Simulation summary

Ge1 Mo1 Si1(110) surface [I4mm], 4.6 Å film by PBE -> work function 4.39 eV
Zr2AlN MAX phase(10-10) surface, 5.6 Å film by PBEsol -> work function 3.61 eV
orthorhombic IrSi(001) surface, 6.3 Å film by PBEsol -> work function 4.97 eV [measured: IrSi (Pnma): work function = 5.08 eV (photoemission in UHV)]
LaBi, (001) film, about 10 Å thick, with Ga for the outermost La by PW91 -> work function 4.70 eV
Ni1 W2(001) surface [I4/mmm], 8.3 Å film by PBEsol -> work function 4.03 eV
Hf1 N3 Zr2(001) surface [I4/mmm], 6.9 Å film by PBE -> work function 2.13 eV
rutile-type WO2(100) surface, 12.5 Å film by PBE -> work function 5.88 eV [measured: WO2 (P21/c): work function = 4.95 eV]
6R-TaS2 [R3m], sheet, 3 layers by PBE+D3(BJ) -> work function 5.09 eV [measured: TaS2 (P63/mmc): work function = 5.6 eV]
Rb2PdAgF6 [I4/mmm], (100) surface, 6.1 Å film by r2SCAN -> work function 5.46 eV
Fe, (001) surface slab, about 8 Å thick by PBE (remark: doubtful: the cells may be in different spin or electronic states, so their differences needn't come from the stated change) -> work function 4.88 eV
La1 Ni1 Zn1(10-10) surface [P-62m], 12.6 Å film by LDA -> work function 2.96 eV
Bi1 Mo1 N3 [P4mm], nanosheet, 2 layers by rev-vdW-DF2 (remark: doubtful) -> work function 8.66 eV
Al1 C1 Hf1 Nb1(10-10) surface [P-3m1], 13.9 Å film by r2SCAN -> work function 3.92 eV
Hf1 S2 Se2 Sn1 [P2/m], nanosheet, 3 layers by rVV10 -> work function 5.99 eV
Heusler MnNi2Sb [Fm-3m], (110) surface, 6.3 Å film by PBEsol -> work function 4.57 eV
Mo1 Re1 Se4 [Cm], nanosheet, 2 layers by rSCAN -> work function 4.38 eV
antifluorite Ir2P(111) surface, 12.9 Å film by LDA -> work function 4.66 eV
Nb1 Ru2 Ta1(100) surface [P2/m], 4.5 Å film by PBEsol -> work function 4.54 eV
CdAl5 [P2/m], (001) surface, 14.4 Å film by PBE -> work function 4.04 eV
CdCl2-type NiI2 [R-3m], sheet, 3 layers by rev-vdW-DF2 (remark: not the ground state) -> work function 5.27 eV
D019 YAl3(0001) surface, 6.8 Å film by r2SCAN -> work function 3.69 eV
Mg3 Sn1, (0001) surface slab, about 10 Å thick, with Cd for the outermost Mg by LDA -> work function 4.23 eV
P1 Te2 Ti1 Zr1, neutral Te-site vacancy (next to 1 Ti and 2 Zr) in a sheet, 20-atom cell by PBE (remark: doubtful) -> work function 4.76 eV
Cu, (001) film, about 11 Å thick, with Ni for the outermost Cu by PBEsol -> work function 5.06 eV